Computed values

RuNi2Si6 (I4/mmm) was studied in PBE, where its ΔHf equals -0.4 eV per atom.
Within PBE, Pt4PbBi2Sb (Pmm2) (-1.5% biaxial strain in the (001) plane) is found to have an average volume per atom of 23 Å3/atom.
Within r2SCAN, orthorhombic Mn2HgS3 (Imm2) (ferromagnetic) is found to have a net magnetic moment μ of 1.7 μ_B/atom.
Within PBEsol, tetragonal PbBaZr2O6 (P4/mmm) is found to have a theoretical minimum direct band gap of 3.402 eV.
Within MACE-MPA-0+D3(BJ) (machine-learned potential), monoclinic Sn2LaTaO6 (C2/m) is found to have a Voigt–Reuss–Hill shear modulus of 38.35 GPa, a polycrystalline Young's modulus (Hill) of 100.9 GPa, a Hill-averaged Poisson ratio of 0.316, a longitudinal acoustic velocity (polycrystalline average) of 4.506 km s⁻¹, a polycrystalline shear wave velocity of 2.337 km s⁻¹ and a Debye temperature derived from elastic moduli of 312.7 K.
Within LDA, tetragonal HfZrSi2O8 (I-4m2) (biaxially strained by +1.5% in the (001) plane) (remark: without LO-TO splitting) is found to have a top zone-centre optical mode of 1006 cm⁻¹. As measured, unstrained HfZrSi2O8 (alloy, I41/amd) has a highest zone-centre phonon of 1014 cm⁻¹ (Raman spectroscopy).
monoclinic V2TaNbO8 (C2/m) was studied in LDA, where its density of states N(E) averaged over approximately EF ± 0.4 eV equals 0.576 states/eV per atom and its spin polarization near the Fermi level equals 66.38 %.
In2O (Pn-3m) was studied in PBE (remark: doubtful), where its theoretical density equals 6.001 g/cc. Measurements on In2O (phase not stated) find a density of 6.99 g/cm³.
tetragonal Ba2SnTiO6 (P4/mmm) ([100] axis strained uniaxially by +2%) was studied in rigid-ion Morse (force field), where its average volume per atom equals 14 Å3/atom.
Within r2SCAN, hexagonal TaMoCo6 (P-6m2) (biaxially strained by -1.5% in the (0001) plane) is found to have a theoretical band gap of 0.0 eV.
Within LDA, D022 VPd3 (remark: not the ground state) is found to have a density of states N(E) averaged over approximately EF ± 0.2 eV of 0.835 states/eV per atom, a Fermi velocity averaged over the Fermi surface of 2.903 10⁵ m/s, a spin polarization near the Fermi level of 14.41 % and a largest single-site spin moment (m_max) of 0.234 Bohr magnetons.
trigonal ordered Ge0.5Si0.5C (P3m1) was studied in PBE0, where its theoretical band gap equals 3.3 eV.